Computed values

compound, symmetry, functional, result, measured
Ti4GeSi7, I212121, r2SCAN, total magnetic moment per atom 0.00 μ_B/atom, -
Fe7Al12, "P-1, triclinic", r2SCAN, total magnetic moment per atom 0.00 μ_B/atom, -
BaLa2MnS5, I4/mcm, r2SCAN, total magnetic moment per atom 0.00 μ_B/atom, -
BiScO3, "C2/c, monoclinic", r2SCAN, volume per atom 13.8 Å3/atom, BiScO3 (C2): volume 13.73 Å³/atom (diffraction)